Calculated properties

Task: estimate the hybrid DFT (HSE06) result for TaAu<sub>3</sub>Se<sub>3</sub>S (space group R3m, rhombohedral).
Answer: volume per atom 28.0 Å³/atom

Task: estimate the DFT-PBEsol result for YMn3Ga4O12 (space group Im-3) (remark: not the ground state).
Answer: volume per atom 9.9 Å³/atom

Task: estimate the r2SCAN+SOC result for RuRh2Pd (space group P4/mmm).
Answer: volume per atom 14.0 Å³/atom

Task: estimate the DFT-PBEsol result for AgPdSc (space group Cmcm, orthorhombic).
Answer: volume per atom 17.0 Å³/atom

Q: What does MACE-MPA-0 (machine-learned potential) give for PtIr<sub>8</sub> (space group C2/m, monoclinic)?
A: The volume per atom is 14.4 Å³/atom.

Task: estimate the DFT-PBEsol result for SnO (space group P2<sub>1</sub>2<sub>1</sub>2<sub>1</sub>, orthorhombic).
Answer: volume per atom 19.1 Å³/atom
In the lab, SnO (P4/nmm) shows a volume of 17.46 Å³/atom (diffraction).

Task: estimate the DFT-PBEsol result for FeOsLa<sub>2</sub>Si<sub>4</sub> (space group Pm, monoclinic).
Answer: volume per atom 18.2 Å³/atom

Task: estimate the PET-OMat-S (machine-learned potential) result for BiInCuCo (space group Pmn2<sub>1</sub>, orthorhombic).
Answer: volume per atom 18.3 Å³/atom

Task: estimate the r2SCAN+D3(BJ) result for W2MoSeS3Te2 (space group Cm).
Answer: volume per atom 20.8 Å³/atom

Task: estimate the PET-OMat-S (machine-learned potential) result for Co<sub>2</sub>SiGe<sub>3</sub> (space group Pn-3m, cubic).
Answer: volume per atom 14.6 Å³/atom

Q: What does DFT (r2SCAN) give for Sn<sub>8</sub>Ge<sub>4</sub>PbSi<sub>3</sub> (space group Pm, monoclinic)?
A: The volume per atom is 29.2 Å³/atom.

Task: estimate the r2SCAN+rVV10 result for Cu<sub>2</sub>ScMg (space group P6<sub>3</sub>/mmc, hexagonal).
Answer: volume per atom 16.4 Å³/atom

Task: estimate the DFT-PBEsol result for Co<sub>3</sub>Si (space group Cmcm, orthorhombic).
Answer: volume per atom 10.3 Å³/atom

Q: What does DFT-PBEsol give for Cd<sub>6</sub>SSe<sub>5</sub> (space group P31m, trigonal)?
A: The volume per atom is 27.5 Å³/atom.

Q: What does optB88-vdW give for Cs2SiH2F4 (space group C2/m)?
A: The volume per atom is 16.7 Å³/atom.

Q: What does DFT (r2SCAN) give for BaCa2Mg2Sn2 (space group R-3m)?
A: The volume per atom is 31.1 Å³/atom.